DFT results

Mg2Zn5Al2(Br2Cl)2(OH)14F4 (P-1) was studied in r2SCAN+rVV10, where its compression modulus equals 34 GPa. rhombohedral lanthanum aluminate (temperature: 300) was studied in HSE06, where its phonon thermal conductivity along c at 300 K from Boltzmann transport calculations with the HSE06 hybrid functional equals 10.42 W/mK. Experimentally, LaAlO3 (R-3c) has a thermal conductivity of 9 W/(m K) (295 K). Within r2SCAN+rVV10, the (0001) surface of SnPo (R3m) (remark: may be polar) is found to have a surface energy γ of 0.43 J m⁻². Within HSE06+D3, (OF2)(CF4) (Cmm2) is found to have a magnetization M of 0.00 μB per atom. trigonal GaAsSe (P-3m1, #164) was studied in r2SCAN+rVV10, where its compression modulus equals 33 GPa. Within Boltzmann equation in r2SCAN+rVV10, tetragonal Cd2ZnAs2 (I41/acd, #142) (temperature: 300) is found to have an average frequency-normalised phonon broadening at 300 K from r2SCAN including dispersion interactions of 8.0 %. Within r2SCAN+rVV10, ZnInGaSnP4 (I-4) (temperature: 300) is found to have a lattice thermal conductivity along [001] at 300 K obtained by solving the BTE with r2SCAN force constants of 37.48 W/mK. tetragonal cadmium tin arsenide (I-42d, #122) (temperature: 300, grain: 50) was studied in Boltzmann equation in PET-MAD, on a structure that the potential relaxed and DFT didn't, where its mean LTC in 50 nm grains at 300 K from Boltzmann transport calculations using a machine-learned force field equals 2.67 W/mK. spinel magnesium chromite was studied in r2SCAN+U, by a search for non-collinear orders, where its net magnetic moment (non-collinear calculation) equals 0.00 μB per formula unit. the (001) tetragonal BeSi5C4N2 surface (P-4m2, #115) was studied in r2SCAN, where its surface energy γ equals 2.35 J m⁻². monoclinic HfTe2O8 (P21, #4) was studied in r2SCAN+rVV10, where its G equals 86 GPa and its E-modulus equals 211 GPa. Within r2SCAN, for the best-conducting or the mean polarisation, Y14N9S5 (R-3m) is found to have a lowest plasmon energy (best-conducting or mean polarization) of 1.90 eV. Within r2SCAN, for the best-conducting or the mean polarisation, monoclinic CaHf2N3 (C2/m, #12) is found to have a lowest plasmon energy (best-conducting or mean polarization) of 2.07 eV. Within r2SCAN, tetragonal PtCu3Be4 (I4/mmm, #139) is found to have a compression modulus of 168 GPa. Within r2SCAN, MgAl2TiN4 (Pmn21) is found to have a low-frequency dielectric constant of 10.2. In2Al3As5 (Imm2) (gap: own, wavelength: 1550, thickness: 500) was studied in r2SCAN with independent particles and r2SCANh's gap, where its polarization anisotropy of the absorption onset equals 0.18 eV, its abs. coeff. (1550 nm) equals 0.00 per μm, its theoretical maximum solar cell efficiency for a film 500 nm thick equals 20.4 % and its ion-clamped dielectric constant within the independent-particle approximation (IPA) equals 8.79. trigonal Hf2Ti2N3Cl2 (P-3m1, #164) was studied in LDA, where its atomic volume equals 13.0 A^3/atom. Within r2SCAN, monoclinic Li5Al10Nb3V2N20 (P21, #4) is found to have a theoretical band gap of 2.18 eV. Within HSE06, Mg3P8Te3 (P21/m) is found to have a theoretical minimum direct band gap of 1.46 eV and a theoretical energy gap including spin-orbit interaction of 1.45 eV. monoclinic Cs5Ta2Nb3O10F10 (Cm, #8) was studied in r2SCAN, where its dh equals 16.2 pC/N, its highest piezoelectric charge constant in shear equals 100.6 pC/N and its k²_max (thickness-shear mode) equals 50.0 %. the (100) cubic ThCoBi surface (F-43m, #216) (NM calculation) was studied in r2SCAN, where its workfunction equals 3.37 eV. ZrSiTe (P4/nmm) was studied in r2SCAN+D4, where its compression modulus equals 49 GPa. Measurements on it find a bulk modulus of 40.9 GPa (single crystal, high-pressure single-crystal X-ray diffraction). monoclinic KPb2MgZnV3O12 (Cc, #9) was studied in r2SCAN+U, where its ρ_calc equals 5.31 g/cm3 and its energy relative to competing phases equals 30 meV/atom. Within r2SCAN+rVV10, for the best-conducting or the mean polarisation, rhombohedral Ba2Sr2Bi3SnO12 (R-3, #148) is found to have a lowest plasmon energy (best-conducting or mean polarization) of 0.83 eV. Within PBEsol, A15 Mo3Ge is found to have a compression modulus of 258 GPa. stishovite (SiO2) (P42/mnm) was studied in time-dependent r2SCAN, where its main peak position of the TDDFT energy-loss function equals 28.8 eV. Within r2SCAN, orthorhombic Sc6Ti2O13 (Amm2, #38) is found to have a magnetization M of 0.00 μB per atom. orthorhombic TiMo3N4 (Fmm2, #42) was studied in r2SCAN, where its ρ_calc equals 8.21 g/cm3, its crystal binding energy relative to isolated atoms equals 5.95 eV per atom and its DOS at the Fermi level equals 0.376 per eV per atom. Within PBEsol, Zn4B6O13 (I-43m) is found to have a formation enthalpy of -2.19 eV per atom. 3R-cuprous ferrite (gap: HSE06, wavelength: 589, thickness: 30) was studied in r2SCAN+U with independent particles and HSE06's gap, at long wavelengths, where its static refractive index in the independent-particle approximation equals 2.58 and its IPA birefringence Δn(0) in the static limit equals 0.110. triclinic K11In(PO4)4 (P1, #1) was studied in G0W0@r2SCAN, where its minimum vertical gap from one-shot GW before the excitonic correction equals 6.45 eV. cubic In4GeS8 (F-43m, #216) was studied in r2SCAN+rVV10, where its magnetization M equals 0.00 μB per atom.